monoclinic GaAlO3(001) surface in C2/m, thickness t = 11.0 Å by PBE+D3 -> theoretical smallest direct gap 1.728 eV; vs experimental value: GaAlO3 (alloy, R-3c): band gap = 6.45 eV (film, XPS energy-loss onset)
Tm2CdS4 in Fd-3m by LDA (remark: doubtful) -> density of states within about 0.4 eV of the Fermi level 2.084 states/eV per atom, spin polarisation near the Fermi level -90.81 %